Simulation summary

TaZnO$_{3}$F (space group P$\bar{1}$)
functional: r²SCAN+rVV10
magnetization M: 0.00 μB per atom

iodine (space group P4$_{1}$2$_{1}$2)
functional: PBE
volume per atom: 51.8 Å^3/atom
observed: I (Cmce): volume 42.63 Å³/atom (diffraction)

NiBa$_{2}$Si$_{3}$ (space group P$\bar{6}$2m), no spin
functional: PBE
computed bandgap: 0.00 eV

SnBr4 (space group P21/c)
functional: r²SCAN+rVV10
shear modulus: 5 GPa
Young's modulus E: 13 GPa